Calculated properties

C$_{2}$SiW (P6$_{3}$mc), -2% biaxial strain in the (11-20) plane by PET-OMat-S (machine-learned potential) -> energy relative to the unstrained cell 12.18 meV/atom, mean in-plane stress, positive in tension -8.525 GPa
CdMgO$_{4}$Zn$_{2}$ (P1) by SevenNet-0 (machine-learned potential) -> volume 14.1 Å³/atom
ScIn3O6 (R32), R32 order with 38% unlike pairs by DFT (PBE) -> volume 13.0 Å³/atom
MgRuO3 (R-3), on the lattice of MgFeO3 by DFT (PBE) -> density of states within about 0.2 eV of the Fermi level 0.778 states/eV per atom, spin polarisation near the Fermi level 9.07 %, largest spin moment on one atom 0.319 μB
In$_{2}$Pt$_{3}$ (P6$_{3}$/mmc), -1.5% uniaxial strain along [0001] by DFT (PBEsol) -> energy relative to the unstrained cell 2.741 meV/atom, uniaxial stress, positive in tension -3.189 GPa
tetradymite-type Bi$_{2}$Se$_{2}$Te by DFT-LDA -> computed smallest direct gap 0.424 eV; vs lab value: Bi2Se2Te (alloy, R-3m): band gap 0.25 eV (ARPES at 10-80 K)
NbAl (Cmmm) by WC -> density of states within about 0.2 eV of the Fermi level 0.454 states/eV per atom, mean Fermi velocity 5.412 10⁵ m/s
O$_{9}$Pb$_{3}$Ti$_{2}$Zr (Pmm2), +1% biaxial strain in the (001) plane by PET-MAD-S 1.6 (machine-learned potential) -> volume 13.6 Å³/atom
GeHgNd$_{2}$O$_{6}$ (P4/mmm) by MACE-MPA-0 (machine-learned potential) (remark: without LO-TO splitting) -> highest zone-center phonon frequency 793 cm-1
TiNbSi4 (P21/m) by DFT (PBEsol) -> formation energy -0.58 eV/atom
BiClTe (P6$_{3}$mc), +0.75% uniaxial strain along [0001] by MACE-MPA-0+D3(BJ) (machine-learned potential) -> lowest optical phonon at the zone centre (negative if imaginary) 23.48 cm⁻¹
HfN$_{6}$WZr$_{4}$ (Pm) by MACE-MPA-0 (machine-learned potential) -> volume 11.8 Å³/atom
ReSnS2Te2 (Imm2), +0.5% biaxial strain in the (100) plane by DFT (PBEsol) -> volume 27.5 Å³/atom
CdCu$_{2}$S$_{2}$SnTe$_{2}$ (Fmm2), +3% biaxial strain in the (001) plane by AM05 -> volume 25.6 Å³/atom
Al$_{2}$As$_{2}$InP (Imm2), +2.4% biaxial strain in the (010) plane, other dimensions held by DFT (PBE) -> computed band gap 0.95 eV
galena (PbS) (Fm-3m) by SevenNet-l3i5 (machine-learned potential) -> shear modulus (Hill average) 25.00 GPa, Young's modulus (Hill average) 64.78 GPa, elastic constant C11 115.6 GPa, elastic constant C12 21.48 GPa, elastic constant C44 15.90 GPa, Poisson's ratio (Hill average) 0.296; vs lab value: shear modulus 32.6 GPa (galena, 293 K), Young's modulus 84 GPa (cubic, 293 K, polycrystal average from single-crystal data), C11 127 GPa (rock salt, 300 K), C12 29.8 GPa (cubic), C44 24.8 GPa (galena, single crystal, 298 K), Poisson's ratio 0.28 (300 K, ultrasonic pulse-echo)
CoNiPt$_{2}$Si$_{8}$ (R3m) by r2SCAN meta-GGA -> density of states within about 0.4 eV of the Fermi level 0.194 states/eV per atom
zinc-blende GaN (F$\bar{4}$3m) by DFT-LDA -> mean electronic relative permittivity 6.155; vs lab value: electronic permittivity 5.35 (zinc blende, single crystal, 300 K)
C$_{2}$N$_{3}$Nb$_{3}$Ta$_{2}$ (Amm2), +1% biaxial strain in the (001) plane by DFT (PBE) -> volume 11.3 Å³/atom
ordered Cd$_{0.5}$Zn$_{0.5}$O (P$\bar{4}$m2) by DFT (PBE) -> volume 14.6 Å³/atom
Bi$_{2}$Te$_{3}$, 2D form by DFT-LDA -> ionization energy 5.59 eV
pyrochlore Gd$_{2}$Mo$_{2}$O$_{7}$, +0.5% uniaxial strain along [001] by DFT (PBEsol) -> net magnetic moment 1.64 μB/atom; vs lab value: unstrained Gd2Mo2O7 (cubic pyrochlore, Fd-3m): saturation moment per atom 1.436 μB (powder, 2.5 K, magnetisation)
GeSSe$_{3}$Sn (P3m1), +2% uniaxial strain along [1-100] by PET-MAD-S 1.6+D3(BJ) (machine-learned potential) -> volume 23.9 Å³/atom
ordered TlGaSe0.5S0.5Te, freestanding sheet by DFT (PBEsol) (remark: doubtful) -> electron affinity 4.09 eV
GeSb2SeTe3, sheet by PBE0@PBE -> computed smallest direct gap 1.537 eV
F$_{3}$La (Pnma), +1% uniaxial strain along [100] by r2SCAN+D3(BJ) -> computed band gap 7.24 eV; vs lab value: unstrained F3La (P-3c1): band gap 9.7 eV
AlRh$_{4}$Ti$_{3}$ (Im$\bar{3}$m) by MACE-MPA-0 (machine-learned potential) -> formation energy -0.84 eV/atom
Sn2Si3Ge5 (I-4m2), -1.2% biaxial strain in the (001) plane by DFT (PBEsol) (remark: doubtful) -> energy relative to the unstrained cell 2.752 meV/atom
B$_{2}$N$_{7}$Sc$_{5}$ (C2/m) by DFT (PBE) (remark: doubtful: it includes the strain energy of another functional's geometry) -> formation energy -1.13 eV/atom
HfMo2N3 (C2/m), C2/m order with 50% unlike pairs by DFT (PBEsol) -> volume 10.4 Å³/atom
Ag$_{2}$CoSn (Fm$\bar{3}$m) by DFT-LDA (remark: doubtful) -> formation energy 0.33 eV/atom
CoGe2 (Cmce) by DFT (PBEsol) -> formation energy -0.25 eV/atom